{"formula": "tetragonal SrSc₂PbO₆", "sg": "P4/mmm, No. 123", "case": "at 9 GPa", "xc": "GGA-PBEsol", "V/N [Å³/atom]": 12.9}
{"formula": "monoclinic YTaSe₄", "sg": "C2/c, No. 15", "xc": "r²SCAN", "V/N [Å³/atom]": 25.0}
{"formula": "monoclinic SiC", "sg": "Cm, No. 8", "experimental value": "SiC (R3m): volume 10.33 Å³/atom (diffraction)", "xc": "Tersoff (force field)", "remark": "doubtful: it relaxed to a cell whose proportions differ from the given one's by over 8%", "V/N [Å³/atom]": 11.3}
{"formula": "tetragonal Ta₂W₂Mo", "sg": "I4mm, No. 107", "case": "+3% (001) biaxial strain", "xc": "PET-OMat-S (machine-learned potential)", "V/N [Å³/atom]": 17.4}
{"formula": "Li2BiSbO4", "sg": "Pmma", "xc": "GGA-PBE", "V/N [Å³/atom]": 13.7}
{"formula": "trigonal LaAgOS", "sg": "P3m1, No. 156", "case": "+3.6% axial strain in the [11̄00] direction", "experimental value": "unstrained LaAgOS (P4/nmm): volume 18.74 Å³/atom (diffraction)", "xc": "GGA-PBE", "V/N [Å³/atom]": 22.7}
{"formula": "TiO2(B)", "sg": "C2/m", "case": "-3% biaxial strain in the (001) plane", "experimental value": "unstrained TiO2 (P42/mnm): volume 10.40 Å³/atom (diffraction)", "xc": "SevenNet-0 (machine-learned potential)", "V/N [Å³/atom]": 11.9}
{"formula": "monoclinic Sc₂YN₃", "sg": "C2/m, No. 12", "xc": "GGA-PBE", "V/N [Å³/atom]": 12.6}
{"formula": "monoclinic Sc₂InAl₂N₅", "sg": "C2/m, No. 12", "xc": "rev-vdW-DF2", "V/N [Å³/atom]": 10.6}
{"formula": "trigonal WMo₂ReS₈", "sg": "P3m1, No. 156", "case": "+1.2% (0001) biaxial strain", "xc": "PBE+D3(BJ)", "V/N [Å³/atom]": 17.5}
{"formula": "trigonal LiMo₃S₆", "sg": "P3̄m1, No. 164", "xc": "PBE+D3(BJ)", "V/N [Å³/atom]": 15.9}
{"formula": "orthorhombic MgAg₂", "sg": "Cmcm, No. 63", "case": "at 4 GPa", "xc": "EAM (force field)", "V/N [Å³/atom]": 17.8}